Calculated properties

## InZn3Cu3 [P-3m1, no. 164]
r2SCAN results
magnetic moment: 0.00 μB per atom

## VHfFeMgO6 [R3, no. 146], start: HSE06
spin-polarised G0W0 from HSE06 (with r²SCAN+U's spin-orbit coupling added) results
Eg (HSE06+G0W0+SOC): 2.80 eV
energy separation between spin-up and spin-down conduction band minima from one-shot GW on HSE06 with spin-orbit interaction: 1.79 eV
HSE06+G0W0+SOC energy of the lowest empty d level relative to the conduction band minimum: 0.00 eV

## NiPd2Se [Cmcm]
r2SCAN results
mass density: 9.73 g/cm³
energy relative to competing phases: 83 meV per atom
cohesion energy: 3.97 eV/atom
density of states at the Fermi level: 0.47 per eV per atom

## Au2AgTiP5 [Pmmm, no. 47]
r²SCAN+rVV10 results
remark: the magnetic order is undecided
largest local moment: 0.23 Bohr magnetons
magnetisation μ0M: 0.02 T
modulus of the electron spin polarization P(EF): 21 %
E(lowest non-FM order) − E(FM): 0.0 meV per magnetic atom

## α-As2Te3 [C2/m]
r²SCAN+rVV10 results
cell volume per atom: 29.3 A^3/atom
measured: volume = 28.25 Å³/atom (diffraction)

## ScIn3O6 [C2]
r2SCAN results
mass density: 6.29 g/cm³
energy relative to competing phases: 12 meV per atom
cohesion energy: 5.17 eV/atom

## CdMgSe2 [Pna21, no. 33]
GLLB-SC results
calculated offset of the lowest direct bandgap above the fundamental bandgap with the GLLB-SC functional: 0.00 eV

## RuO3 [Ama2]
r²SCAN+rVV10 results
cell volume per atom: 14.0 A^3/atom

## TlH3Br4 [R-3c], (11-23) surface
r²SCAN+rVV10 results
surface energy σ: 0.16 J m⁻²

## ZnOs3Zr2 [P63/mmc, no. 194]
r2SCAN results
cell volume per atom: 16.6 A^3/atom

## B-Nb2O5
r2SCAN results
mass density: 5.22 g/cm³
cohesion energy: 6.76 eV/atom
measured: density = 5.29 g/cm³ (B, X-ray); Nb2O5 (phase not stated): cohesive energy = 6.79 eV per atom

## Sb2Si3S6 [P-1, no. 2]
r²SCAN+rVV10 results
mass density: 3.08 g/cm³
energy relative to competing phases: 22 meV per atom
cohesion energy: 4.09 eV/atom

## AuNa2As [Cmcm, no. 63]
r²SCAN+rVV10 results
magnetic moment: 0.00 μB per atom

## Al2ZrS5 [P21/m]
r²SCAN+rVV10 results
magnetic moment: 0.00 μB per atom

## Hf2SiN4 [Pnma]
r2SCAN results
mass density: 8.76 g/cm³
energy relative to competing phases: 10 meV per atom
cohesion energy: 6.89 eV/atom

## BaCu2B2O6 [I-42m, no. 121]
r²SCAN+U results
maximal altermagnetic spin-splitting energy: 0.05 eV
average altermagnetic (AM) splitting of opposite-spin bands: 0.006 eV
energy gain of the most stable altermagnetic configuration over the lowest non-altermagnetic one: 0.0 meV per magnetic atom

## Ni2FeRe [C2/m, no. 12]
r2SCAN results
remark: the magnetic order is undecided
largest local moment: 3.25 Bohr magnetons
magnetisation μ0M: 1.01 T
modulus of the electron spin polarization P(EF): 43 %
E(lowest non-FM order) − E(FM): 0.0 meV per magnetic atom

## MoMn3N4 [P-43m, no. 215]
r2SCAN results
stabilisation energy of non-collinear magnetic order with respect to the lowest-energy collinear order: 24.7 meV per magnetic atom
stabilisation energy of non-collinear magnetic order at fixed crystal structure: 24.5 meV per magnetic atom
energy gain of noncoplanar order over the lowest coplanar or collinear state: 0.0 meV per magnetic atom
energy gain of the lowest magnetic state found (collinear or noncollinear) over the trial's own order: 37.1 meV per magnetic atom
angle between the nearest non-collinear spins: 135 deg
m_net per magnetic atom (spins free to rotate): 0.00 Bohr magnetons

## AuPd3Mg [C2/c, no. 15]
r2SCAN results
cell volume per atom: 15.7 A^3/atom

## Cu3WSe5 [C2]
r²SCAN+rVV10 results
heat of formation: -0.24 eV/atom

## CoBi2Te5 [C2, no. 5], no spin
r²SCAN+rVV10 results
calculated energy band gap: 0.00 eV

## TaRe [Pm-3m]
r2SCAN results
cell volume per atom: 16.2 A^3/atom

## AlZnGeN3 [Pna21, no. 33]
r2SCAN results
heat of formation: -0.76 eV/atom

## Mn7Mo2Ti4 [R-3m, no. 166]
PBEsol results
mass density: 7.67 g/cm³
energy relative to competing phases: 21 meV per atom
density of states at the Fermi level: 1.40 per eV per atom